Crystal & Space group & Method & Remark & Magnetic moment per atom [μ_B/atom] & measured \\
\hline
BeFe$_2$ & I4/mcm & r²SCAN & - & 1.63 & - \\
Td-tungsten telluride & - & r2SCAN+D4 & - & 0.00 & - \\
PbRbPS$_4$ & P2$_1$2$_1$2$_1$ & r²SCAN & - & 0.00 & - \\
beta-nickel(II) oxalate & - & r2SCAN+U & - & 0.00 & - \\
Zr$_3$CaO & Cmcm & r²SCAN & the magnetic order is undecided & 0.06 & - \\
delafossite CuInO2 & R-3m & r²SCAN & - & 0.00 & - \\
Ni$_2$Sc$_6$Ge & P-62m & r²SCAN & the magnetic order is undecided & 0.14 & - \\
ZrSeS & P3m1 & r2SCAN+D4 & - & 0.00 & - \\
Lu2O3 & Pnma & r²SCAN & - & 0.00 & - \\
Ag$_3$MgLi & P4/mmm & r²SCAN & - & 0.00 & - \\
Cd2SbI & I-42d & r2SCAN+rVV10 & - & 0.00 & - \\
TiZr$_6$Y$_{17}$O$_{36}$ & P1 & r2SCANh & the magnetic order is undecided & 0.02 & - \\
Pd$_2$CsTe$_3$ & P-3m1 & r²SCAN & - & 0.00 & - \\
lithium cobalt(II) phosphate (LiCoPO$_4$) & Pnma & r2SCAN+U & - & 0.00 & saturation moment per atom = 0.5143 μB (olivine, orthorhombic, along b, pulsed-field magnetization) \\
Th2Cu & I4/mcm & GGA-PBEsol & - & 0.00 & - \\
rhombohedral aluminium carbide & - & rev-vdW-DF2 & - & 0.00 & - \\
NaCl-type tin antimonide & - & r2SCAN+rVV10 & - & 0.00 & - \\
Al$_8$Zn$_{15}$MgAg$_8$O$_{32}$ & I-4 & r2SCANh & - & 0.00 & - \\
BiLa$_3$O$_6$ & Cmcm & r²SCAN & - & 0.00 & - \\
Mg16Co15SnGe16 & I-42m & GGA-PBEsol & - & 0.00 & - \\
LiBeAs & P4/nmm & r²SCAN & - & 0.00 & - \\
PtCeSi$_2$ & Cmcm & r²SCAN & - & 0.00 & - \\
CdDyCsTe$_3$ & Cmcm & r2SCAN+rVV10 & 4f moments left out & 0.00 & - \\
Fe7Co24Sb & Pm-3m & r²SCAN & - & 1.93 & - \\
Pt$_5$Sc$_6$ & Immm & r2SCAN+rVV10 & - & 0.00 & - \\
SnBaP & P4/nmm & r²SCAN & - & 0.00 & - \\
PtNiSi & F-43m & r²SCAN & - & 0.00 & - \\
Ni$_2$ZrSi$_2$ & I4/mmm & GGA-PBEsol & - & 0.00 & - \\
CoAc$_3$O$_6$ & Cmc2$_1$ & r2SCAN+U & the magnetic order is undecided & 0.40 & - \\
Dy$_{2}$MgZrO$_{6}$ & #14 & r²SCAN & 4f moments left out & 0.00 & - \\
AlPt$_3$U$_2$ & P6$_3$/mmc & r²SCAN & - & 0.00 & - \\
Bi$_2$Sr & Cmcm & r2SCAN+rVV10 & - & 0.00 & - \\